Calculated properties

[r2SCAN+rVV10] CaB6 (Pm-3m, cubic), +0.8% (110) biaxial strain: atomic volume = 10 Å^3/atom; vs experiment: unstrained CaB6 (Pm-3m): volume = 10.17 Å³/atom (diffraction)
[DFT-PBE] ScN (P6_3mc, hexagonal), at the lattice parameters of GaN: lowest q = 0 optical phonon frequency ν_opt (minus sign if imaginary) = 126.0 1/cm, ε_∞ (isotropic average) = 6.770, direction-averaged n(0) = 2.602, birefringence (n_e − n_o) = 0.054; vs experiment: ScN (Fm-3m): electronic permittivity = 8.3 (film, spectroscopic ellipsometry); unstrained ScN (Fm-3m): refractive index = 2.46
[DFT (LDA)] Sb2Te3 (R-3m, rhombohedral), -1.5% (0001) biaxial strain: atomic volume = 31 Å^3/atom; vs experiment: unstrained Sb2Te3 (R-3m): volume = 31.97 Å³/atom (302 K, diffraction)
[DFT (LDA)] PdPtBr4 (Pc, monoclinic) (remark: doubtful): m_e* = 0.32 m_e
[DFT-PBEsol] Mg2GeSnO6 (R3, rhombohedral): calculated direct band gap = 3.313 eV
[DFT-PBE] W2MoO9 (P4/mmm), at 10 GPa: volume strain ε_V = -3.990 %
[PET-OMAD-S (machine-learned potential)] Na4MgAg (I422, tetragonal): ΔH_f = 0.0 eV per atom
[PBE+D3(BJ)] MgZnO2 (R3m, rhombohedral): atomic volume = 12 Å^3/atom
[PBE+U] Cs4MnGe2O7 (P-1, triclinic): lattice constant a = 6.838 Å, b lattice parameter = 7.608 Å, lattice constant c = 7.764 Å
[DFT (r2SCAN)] BaGaGeH (P3m1): atomic volume = 21 Å^3/atom
[DFT-PBE] rhombohedral Al4C3 (R-3m, rhombohedral), +4.5% (0001) biaxial strain: atomic volume = 13 Å^3/atom; vs experiment: unstrained Al4C3 (R-3m): volume = 11.42 Å³/atom (diffraction)
[vdW-DF-cx] WMoTe4, sheet, uniaxial ε = +6% along the shortest lattice translation: electron affinity (EA) = 4.2 eV
[DFT-PBE] ZnGeN2 (P2_1/c, monoclinic): atomic volume = 12 Å^3/atom; vs experiment: ZnGeN2 (Pna21): volume = 11.40 Å³/atom (diffraction)
[DFT-PBE] Ti3VSi4 (Pmmm, orthorhombic): ΔH_f = -0.5 eV per atom
[DFT (r2SCAN)] stannite Cu2MnSnSe4: calculated band-gap energy = 0.0 eV; vs experiment: Cu2MnSnSe4 (kesterite, I-4): band gap = 0.88 eV (direct)
[DFT-PBE] cryolite-type Na3YF6: ΔH_f = -3.4 eV per atom